{"compound": "CoTi₇(CO₃)₁₆", "space_group": "P1̄, triclinic", "method": "HSE06 hybrid DFT", "theoretical energy gap [eV]": 1.0}
{"compound": "η-Mo₄O₁₁", "method": "HSE06 hybrid DFT", "theoretical energy gap [eV]": 0.0}
{"compound": "Ba2TiSe4", "space_group": "P21/m", "method": "HSEsol", "theoretical energy gap [eV]": 2.6}
{"compound": "BiCu₈Mg₄Ge₄Te₁₅", "space_group": "Cm, monoclinic", "method": "HSEsol", "theoretical energy gap [eV]": 0.0}
{"compound": "CuGeAsSe", "space_group": "Pmn21", "method": "HSE06 hybrid DFT", "theoretical energy gap [eV]": 0.3}
{"compound": "Rb₂HfSe₃", "space_group": "Cmcm, orthorhombic", "method": "HSE06 hybrid DFT", "theoretical energy gap [eV]": 2.3}
{"compound": "CdC₂O₂N₂H₆I₂", "space_group": "P1̄, triclinic", "method": "DD-r2SCANH with spin-orbit coupling", "theoretical energy gap [eV]": 5.4}
{"compound": "ThMgAu₂", "space_group": "Fm3̄m, cubic", "method": "r2SCAN meta-GGA", "theoretical energy gap [eV]": 0.0}
{"compound": "CsTmSiS₄", "space_group": "P2₁2₁2₁, orthorhombic", "method": "HSE06 hybrid DFT", "remark": "4f levels left out", "theoretical energy gap [eV]": 4.0}
{"compound": "BiZrO₄", "space_group": "P1̄, triclinic", "method": "HSE06 hybrid DFT", "theoretical energy gap [eV]": 2.5}
{"compound": "Rb2Pb2Te3", "space_group": "Pnma", "method": "HSE06 hybrid DFT", "theoretical energy gap [eV]": 1.6}
{"compound": "BaMg2S3", "space_group": "Immm", "method": "HSE06 hybrid DFT", "theoretical energy gap [eV]": 2.9}
{"compound": "Ag7Cd16InGa8S32", "space_group": "Cm", "method": "r2SCANh", "theoretical energy gap [eV]": 1.4}
{"compound": "GdPdIn", "space_group": "P6̄2m, hexagonal", "method": "r2SCAN meta-GGA", "theoretical energy gap [eV]": 0.0}
{"compound": "Sr3Ga2O6", "space_group": "P21/c", "method": "HSE06 hybrid DFT", "theoretical energy gap [eV]": 4.9}
{"compound": "BaAg₂S₂", "space_group": "P3̄m1, trigonal", "method": "DD-r2SCANH with spin-orbit coupling", "theoretical energy gap [eV]": 2.3}
{"compound": "Cu₂MgGeSe₄", "space_group": "I4̄2m, tetragonal", "method": "HSE06 hybrid DFT", "theoretical energy gap [eV]": 1.3}
{"compound": "AgScO2", "space_group": "P63/mmc", "method": "HSE06 hybrid DFT", "theoretical energy gap [eV]": 3.6, "experiment": "AgScO2 (R-3m): optical gap = 3.8 eV (powder, diffuse reflectance)"}
{"compound": "TbTi4N6", "space_group": "Cmcm", "method": "DFT (PBEsol)", "remark": "4f levels left out", "theoretical energy gap [eV]": 0.0}
{"compound": "Bi12Sc11InO48", "space_group": "C2", "method": "r2SCANh", "theoretical energy gap [eV]": 2.4}
{"compound": "La10Te19", "space_group": "P42/n", "method": "HSE06 hybrid DFT", "theoretical energy gap [eV]": 0.3}
{"compound": "MgCd₄O₅", "space_group": "R3̄m, rhombohedral", "method": "r2SCAN meta-GGA", "theoretical energy gap [eV]": 0.7}
{"compound": "ZnGa₂GeN₄", "space_group": "I4̄2m, tetragonal", "method": "G0W0 with spin-orbit coupling", "theoretical energy gap [eV]": 3.2, "experiment": "ZnGa2GeN4 (alloy, P63mc): band gap = 3.02 eV"}
{"compound": "calcium pyroantimonate", "space_group": "Imma, orthorhombic", "method": "r2SCAN meta-GGA", "theoretical energy gap [eV]": 2.7, "experiment": "band gap = 4.02 eV"}